DFT results

cubic CoFeCrSi (F-43m)
functional: DFT (PBEsol)
remark: without LO-TO splitting
highest phonon wavenumber at q = 0 (without LO–TO splitting): 339 cm⁻¹

B1 PbSe, +5.4% [001]/[110] shear strain
functional: MN12-SX
calculated bandgap: 0.75 eV
expt.: unstrained PbSe (cubic, Fm-3m): band gap 0.28 eV (direct)

trigonal ZnBeTe2 (P3m1), (0001)-plane biaxial strain: -2.25%, cell clamped out of plane
functional: HSE06+BSE
RI at 589 nm (incl. excitons): 3.108

SrAgP (P63/mmc)
functional: hybrid DFT (HSE06)
ρ: 5.346 g/cm3
nearest-neighbor distance averaged over all atoms: 2.797 Å
a-axis lattice constant: 4.417 Å
lattice parameter c: 8.327 Å
⟨dNN⟩ (Sr site, 12-fold coordination): 3.292 Å
expt.: a = 4.409 Å (X-ray diffraction)